DFT results

r2SCAN gives Hg3 Mn1 Se4 [No. 215] a cell volume per atom of 28.4 Å3/atom.

r²SCAN+U gives Ba1 Cr1 O3 [No. 194] a cell volume per atom of 13.7 Å3/atom.

r2SCAN gives Ba2 Cr5 O10 [No. 12] a ΔH_f of -2.58 eV/atom.

r²SCAN+rVV10 gives Al1 Na1 Te2 [No. 140] a calculated density of 4.41 g/cm³, a ΔE vs. competing phases of -4 meV/atom and a cohesion energy of 3.27 eV/atom.

r²SCAN+rVV10 predicts that thallium tungstate [No. 164] has a calculated density of 8.11 g/cm³, a ΔE vs. competing phases of 12 meV/atom and a cohesion energy of 5.25 eV/atom. In the lab, Tl2WO4 (hexagonal) shows a density of 7.854 g/cm³.

r2SCAN gives Cu1 Sc1 Se3 Sn1 [No. 63] a ΔH_f of -0.97 eV/atom.

r²SCAN+U gives Li1 Ni2 O4 Rh1 [No. 65] a largest site-resolved magnetic moment of 1.66 μ_B, a saturation magnetic polarisation J_s of 0.00 T and an energetic preference for ferromagnetism over the lowest-lying alternative ordering of -109 meV per magnetic atom.

r²SCAN+U gives Co1 O7 P1 V1 [No. 4] (element: Li) an average binding energy per Li atom in the voids of 5.48 eV, an average Li intercalation voltage of 5.48 V, a volume increase of the Li-filled structure relative to the unfilled host of 8.4 %, an inserted Li per f.u. of 1 and an energy above competing phases after full Li insertion of 29 meV/atom.

PBE gives Au1 Rb1 Se1 [No. 63] a cell volume per atom of 35.5 Å3/atom. In experiments on it, the volume is 31.76 Å³/atom (diffraction).

r2SCAN gives Li2NiAs [P4/nmm] a ΔH_f of -0.48 eV/atom.

r²SCAN+rVV10 predicts that Si4B28O29S14 [P3] has a cell volume per atom of 12.5 Å3/atom.

r2SCAN predicts that La1 Pt1 Si2 Zn1 [No. 107] has a ΔH_f of -0.82 eV/atom.